First-principles data

With PBEsol ΔSCF, scaled to measurement, we obtain for CaSiN₂ (I4̄2d) an estimated energy of the first Ce³⁺ 4f–5d absorption band of 2.58 eV.